First-principles data

Within PET-OMat-S (machine-learned potential), In4GaAsSb4 (Imm2) (+2.4% biaxial strain in the (001) plane, other dimensions held) is found to have a lowest zone-center optical phonon frequency (negative if imaginary) of 34.43 cm^-1. Within r²SCAN, YCu4Ag (F-43m) (on the lattice of YPd4Ag) is found to have a near-Fermi-level density of states (DOS, window half-width ≈ 0.2 eV) of 0.647 states/eV per atom, an unscreened plasma energy averaged over polarisation directions of 4.125 eV and an orientationally averaged ρλ figure of merit of 13.12 10⁻¹⁶ Ω m². Cs2InGaSe4 (C2) was studied in r²SCAN, where its mh* (harmonic average over directions) equals 1.475 m_0, its max. Γ phonon freq. (computed cell) equals 263.6 cm^-1 and its alloy formation enthalpy from the C2/c parent compounds CsInSe2 and CsGaSe2 equals 4.782 meV per atom. Within GGA-PBEsol, FrLuO2 (P63/mmc) is found to have an elastic Debye temperature θD of 274.0 K. Within LDA, InB3P4 (R3m) (at 10 GPa) is found to have a near-Fermi-level density of states (DOS, window half-width ≈ 0.2 eV) of 0.152 states/eV per atom. Measurements on CuGaSe2 (chalcopyrite, I-42d) at ambient pressure find a bulk modulus of 71 GPa. Within PET-OMAD-S (machine-learned potential), chalcopyrite CuGaSe2 (at 1 GPa) is found to have a bulk modulus of 72 GPa. Within MS2, CaPtAl2 (R3m) is found to have a formation energy from the elements of -0.72 eV atom⁻¹. Within MACE-MPA-0 (machine-learned potential), Zr2Ta3Ir (R-3m) is found to have a lowest zone-center optical phonon frequency (negative if imaginary) of 53.75 cm^-1. In the lab, SrO2 (I4/mmm) at ambient pressure shows a volume of 13.76 Å³/atom (diffraction). Within HSE, SrO2 (Immm) (at 10 GPa) is found to have an atomic volume of 13.9 Å³ per atom. ZrTa3Ge2 (Fmm2) was studied in PET-OMat-S (machine-learned potential), where its atomic volume equals 17.7 Å³ per atom. delta-YH2 (Fm-3m) was studied in r²SCAN, where its electron-phonon resistivity at 300 K equals 16.1 μΩ-cm. Y3ScGe4 (Cm) was studied in r2SCAN+SOC, where its near-Fermi-level density of states (DOS, window half-width ≈ 0.4 eV) equals 0.476 states/eV per atom and its alloy formation enthalpy from the Cmcm parent compounds ScGe and YGe equals 22.88 meV per atom. LiAl2BiO6 (R3) was studied in WC, where its electron effective mass m* equals 0.31 m_0. ScZrW4 (F-43m) was studied in PET-OMAD-S (machine-learned potential), where its lowest zone-center optical phonon frequency (negative if imaginary) equals 140.2 cm^-1. Pt5Pd (Cmmm) was studied in PET-MAD-S 1.6 (machine-learned potential) (remark: without LO-TO splitting), where its top zone-centre optical mode equals 188 cm^-1. Ti2CAs (R-3m) was studied in LDA, where its formation energy from the elements equals -0.93 eV atom⁻¹.